IrCa4O6 in R-3c, point defect F_O, 1/24 substitution
functional: DFT-r2SCAN
computed widest gap near the Fermi level: 2.187 eV
computed gap between filled and empty levels: 0.000 eV

FeRbS2O8 in P-3
functional: r²SCAN-L
remark: not the ground state
computed widest gap near the Fermi level: 1.375 eV
computed gap between filled and empty levels: 1.375 eV

InGaP2 in R3m
functional: DFT-HSE06
computed widest gap near the Fermi level: 1.581 eV
computed gap between filled and empty levels: 1.581 eV
experimental value: InGaP2 (phase not stated): band gap 1.86 eV (lattice-matched to GaAs; varies with ordering)

InGa2Al5N8 in P3m1
functional: r²SCAN+D4
computed widest gap near the Fermi level: 1.852 eV
computed gap between filled and empty levels: 1.852 eV

CaHfSiO5 in C2/c
functional: TM
computed widest gap near the Fermi level: 4.959 eV
computed gap between filled and empty levels: 4.959 eV

AlB2As3 in P3m1, Si substituting for As (next to 3 Al and 1 B), 1 in 27
functional: PBE0
computed widest gap near the Fermi level: 0.626 eV
computed gap between filled and empty levels: 0.000 eV

TcCa2LiH6 in Fm-3m
functional: DD-RSH-CAM
computed widest gap near the Fermi level: 4.292 eV
computed gap between filled and empty levels: 4.292 eV

MgVO3 in Cmcm, Ir substituting for V, 1 in 6
functional: HSEsol
computed widest gap near the Fermi level: 2.537 eV
computed gap between filled and empty levels: 2.537 eV
net spin moment of the cell: 4 μB
largest spin moment on one atom: 0.772 μB

Mo3Mg2O8 in P6_3mc
functional: DFT-HSE06
remark: doubtful: this method may have relaxed the cell to another structure than the given one
computed widest gap near the Fermi level: 1.929 eV
computed gap between filled and empty levels: 1.929 eV

ScNbO4 in Pnc2, Ta substituting for Nb, 1 in 8
functional: DFT-HSE06
computed widest gap near the Fermi level: 4.915 eV
computed gap between filled and empty levels: 4.915 eV
experimental value: undoped ScNbO4 (monoclinic wolframite-type, P2/c): band gap 4.8 eV (powder, UV-vis diffuse reflectance)

stannite-type HgCu2SiTe4, point defect S_Te, 1/16 substitution
functional: PBEsol0
computed widest gap near the Fermi level: 1.469 eV
computed gap between filled and empty levels: 1.469 eV

VNiO4 in Imma
functional: DFT-HSE06
computed widest gap near the Fermi level: 1.782 eV
computed gap between filled and empty levels: 1.782 eV
largest spin moment on one atom: 0.931 μB

BaSi4O9 in P-6c2, point defect Re_Si (4-fold site), 1/8 substitution
functional: DFT (LDA)
remark: doubtful
computed widest gap near the Fermi level: 2.443 eV

Al2CaS2Se2 in Cccm, point defect V_Ca^{×}, 56-atom host supercell
functional: optB88-vdW
computed widest gap near the Fermi level: 3.337 eV
computed gap between filled and empty levels: 0.000 eV

GaIn2P3 in Pmn2_1, point defect P_i^{×}, 24-atom host supercell
functional: TASK
computed widest gap near the Fermi level: 0.485 eV
computed gap between filled and empty levels: 0.000 eV

ordered Mg0.75Zn0.25O in Imm2
functional: EV93
computed widest gap near the Fermi level: 3.015 eV
computed gap between filled and empty levels: 3.015 eV